Calculated properties

Task: estimate the r2SCAN+rVV10 result for orthorhombic F6 N1 O2 Ru1 [Cmmm, orthorhombic] (external pressure of 1.5 GPa).
Answer: largest local spin magnetic moment μ_spin 1.815 μB

Task: estimate the DSH result for Cd2MnI5Cl [Cm] (+3% uniaxial strain along [100], other dimensions held).
Answer: largest local spin magnetic moment μ_spin 4.705 μB

Task: estimate the PBEsol+SOC result for ilmenite-type MnGeO3 [R-3, rhombohedral].
Answer: largest local spin magnetic moment μ_spin 4.388 μB and maximum absolute site-resolved orbital moment m_orb 0.001 μB
As measured, MnGeO3 (R-3) has an ordered moment of 4.6 μB (for Mn, at 4.2 K, by neutron diffraction, on a powder).

Task: estimate the DFT-PBEsol result for GdScO2 [R-3m] (on the lattice of LuScO2).
Answer: largest local spin magnetic moment μ_spin 6.740 μB

Q: What does DFT (LDA) give for tetragonal Cs2 F5 Mo1 [P4/mmm, tetragonal] (+1.5% biaxial strain in (001), no Poisson relaxation) (remark: not the ground state)?
A: The largest local spin magnetic moment μ_spin is 2.523 μB.

Q: What does LDA+U give for FeGeF6 [R-3]?
A: The largest local spin magnetic moment μ_spin is 3.680 μB.

Q: What does DFT-HSE06 give for HfFe5S6 [P-31m] (remark: not the ground state)?
A: The largest local spin magnetic moment μ_spin is 3.071 μB.

Q: What does MS1 give for NiC2N2S2 [P-1]?
A: The largest local spin magnetic moment μ_spin is 1.529 μB.
Experimentally, NiC2N2S2 (C2/m) has an ordered moment of 1.75 μB (for Ni, at 1.5 K, by neutron diffraction, on a powder).

Task: estimate the DFT-r2SCAN result for orthorhombic ordered MnS0.5Te0.5 [Pmn21, orthorhombic] (external pressure of 1.5 GPa).
Answer: largest local spin magnetic moment μ_spin 4.475 μB

Task: estimate the HSE06+D3(BJ) result for CuC4N2H4Cl2 [C2/m] (at 3 GPa).
Answer: largest local spin magnetic moment μ_spin 0.689 μB

Task: estimate the MVS result for cubic F6 Mo1 Na1 Tl2 [Fm-3m, cubic].
Answer: largest local spin magnetic moment μ_spin 2.590 μB

Task: estimate the HISS result for stannite-type Cu2CoSiS4 (remark: not the ground state).
Answer: largest local spin magnetic moment μ_spin 2.639 μB

Q: What does PBEsol+SOC give for rhombohedral H6 Mn1 Na3 [R-3, rhombohedral]?
A: The largest local spin magnetic moment μ_spin is 2.091 μB and the maximum absolute site-resolved orbital moment m_orb is 0.030 μB.

Q: What does PBEsol+U give for tetragonal Mn1 Rb2 S4 Sn1 [I-42m, tetragonal]?
A: The largest local spin magnetic moment μ_spin is 4.536 μB.

Q: What does r2SCAN+rVV10 give for magnetite (Fe3O4) [Fd-3m] (remark: doubtful: the run may have ended in a false, metastable or unconverged electronic or spin state)?
A: The largest local spin magnetic moment μ_spin is 3.959 μB.
In experiments on Fe3O4 (Fd-3m), the ordered moment is 3.82 μB (single crystal, for Fe, 298 K, A (tetrahedral) site, 1.2% Ti, room temperature uncertain).

Task: estimate the AM05+U+SOC result for tetragonal Mg3 Mn1 Se4 [P-42m, tetragonal].
Answer: largest local spin magnetic moment μ_spin 4.539 μB and maximum absolute site-resolved orbital moment m_orb 0.007 μB